GW (G0W0@r²SCAN) predicts that orthorhombic digallium pentatelluride (Cmc21, no. 36) (+1.6% strain along the [100] axis, no transverse cell relaxation) has a calculated smallest direct gap of 1.460 eV. Experiment gives Ga2Te5 (I4/m) a smallest direct gap of 1.36 eV (film, optical absorption corrected for scattering).

HLE17 gives NaGaTe2 (P-4m2) (-1% biaxial strain in the (001) plane) a median optical transition energy of 4.862 eV.

HSE06 predicts that BSe (P63/mmc) (remark: doubtful: it includes the strain energy of another functional's geometry) has an E − E(R3m) of 1343 meV per atom.

rMGGAC predicts that tetragonal CdRb2GeTe4 (I-42m, no. 121) has a calculated bandgap energy of 1.50 eV.

r²SCAN gives KNdSe2 (R-3m) a volume per atom of 30.9 Å^3/atom.

LDA predicts that rhombohedral Sc3InN4 (R3m, no. 160) has a calculated smallest direct gap of 1.907 eV.

HSE03 gives tetragonal GaCoRuTa (P4/nmm, no. 129) a calculated bandgap energy of 0.00 eV.

r²SCAN+D3(BJ) gives hexagonal gallium selenide (P63/mmc, no. 194) a volume per atom of 24.2 Å^3/atom. Experiment gives GaSe (P-6m2) a volume of 24.14 Å³/atom (diffraction).

HSE06 predicts that stannite Cu2ZnSiTe4 (I-42m) has a calculated bandgap energy of 1.13 eV. In experiments on it, the band gap is 1.47 eV (stannite, 300 K, direct).

r²SCAN gives monoclinic Pb3In3Ir4 (P2/m, no. 10) a B0 of 129 GPa.

HSE06 gives rhombohedral In3Pd4 (R-3, no. 148) (under uniaxial strain of +2.25% in the [1-100] direction) a calculated bandgap energy of 0.00 eV.

GW (G0W0@r²SCAN) gives B1 yttrium nitride (+1.6% (110) biaxial strain, out-of-plane dimension fixed) a calculated bandgap energy of 0.82 eV. Measurements on unstrained YN (Fm-3m) find a band gap of 1.5 eV.